| Formula | Space group | System | expt. | Method | Remark | Result |
|---|---|---|---|---|---|---|
| ordered Sc₀.₂₅In₀.₅Al₀.₂₅N | - | film with its surfaces parallel to the (010) planes, about 8 Å thick, orientation given in the ordered crystal's axes, with antimony in place of the outermost nitrogen | - | DFT (PBEsol) | - | E_vac − E_VBM 5.35 eV |
| ordered In₀.₅Ga₀.₅Se₀.₇₅Te₀.₂₅ | #156 | - | - | r2SCAN+D3(BJ) | - | lattice parameter a 3.967 Å; length of lattice vector c 16.76 Å |
| WSSe | #160 | free-standing 2D crystal, number of layers: 1 | - | PBE+D3(BJ) | - | average distance from each atom to its closest neighbor 2.455 Å; vertical distance between the top and bottom atoms 3.261 Å; lattice parameter a 3.221 Å |
| MnSSe | #10 | free-standing 2D crystal, number of layers: 1 | - | DFT-LDA | - | work function 5.60 eV |
| ordered Cd₀.₅Zn₀.₅Te | #160 | - | - | HSE06@PBE | - | computed band-gap energy 1.54 eV |
| NiAuSn₂(112̄0) | #164 | 8.4 Å thick film | - | r2SCAN meta-GGA | - | electronic DOS in a window of about ±0.2 eV centered on the Fermi energy 0.681 states/eV per atom |
| CdZnSe2 | P3m1 | - | - | PET-OMAD-S (machine-learned potential) | - | V/N 25.2 Å³/atom |
| Ba₂ZrMnO₆ | #123 | - | - | DFT (PBE) | not the ground state | V/N 13.6 Å³/atom |
| InGaTe2 | R-3m | (11-20) surface, 6.4 Å film | - | vdW-DF-cx | - | work function 4.31 eV |
| TiSi(101̄0) | #194 | 5.9 Å thick film | - | DFT (PBE) | - | work function 4.52 eV |
| Cr₂SbTe | #187 | - | - | DFT-LDA | - | net spin moment 1.54 μB per atom |
| Sn2SiGe3 | Cm | (010) surface, 8.4 Å film, hydrogen-capped | - | HSE06 hybrid DFT | - | computed band-gap energy 1.68 eV |
| wurtzite InAs | P63mc | - | InAs (F-43m): formation enthalpy -58.6 kJ/mol, or -0.304 eV/atom (298 K) | DFT-LDA | doubtful: it includes the strain energy of another functional's geometry | ΔEf -0.21 eV per atom |
| CaAl₂Si₂(112̄0) | #164 | 4.1 Å thick film | - | PET-OMAD-S (machine-learned potential) | - | γ_surf 0.97 J m⁻² |
| Sc2GaAlN4 | P4/mmm | (110) surface, 4.3 Å film | - | DFT (PBE) | - | E_vac − E_CBM 3.20 eV |
| NbWSe₄ | #187 | point defect Ga(W), on 1 of 4 sublattice sites | - | DFT-LDA | - | electronic DOS in a window of about ±0.4 eV centered on the Fermi energy 0.647 states/eV per atom |
| TiRh | R-3m | - | TiRh (P4/mmm): volume 14.95 Å³/atom (diffraction) | AM05 | - | V/N 14.8 Å³/atom |
| WMoO6 | Pm | - | - | vdW-DF-C09 | - | ΔEf -2.18 eV per atom |
| TiNiGe | #62 | - | - | TPSS | doubtful: it includes the strain energy of another functional's geometry | ΔEf -0.73 eV per atom |
| In3AlO6 | R3 | neutral Li interstitial, 40-atom cell, from the pure elements | - | DFT (PBE) | doubtful: it includes the strain energy of another functional's geometry | defect formation enthalpy ΔHf 0.03 eV |
| ordered Al₀.₂₅Ga₀.₇₅P | #215 | - | - | GFN1-xTB (tight binding) | - | V/N 22.2 Å³/atom |
| TaW2 | Fmmm | (001) surface, 6.8 Å film | - | DFT (PBE) | doubtful: it includes the strain energy of another functional's geometry | γ_surf 3.26 J m⁻² |
| SiSe₂ | #15 | point defect Cl(Se), on 1 of 24 sublattice sites | - | PBE+D3(BJ) | - | lattice parameter a 11.22 Å; unit-cell parameter b 5.748 Å; length of lattice vector c 5.823 Å; average distance from the dopant site to its 2 nearest neighbors 2.337 Å; relative change in mean atomic volume -1.043 % |
| Sn₃PbS₄ | #221 | - | - | r2SCAN meta-GGA | - | polycrystalline longitudinal sound velocity 4.218 km s⁻¹; S-wave velocity of the polycrystalline material 2.369 km s⁻¹; Debye temperature ΘD from the average sound velocity 268.2 K |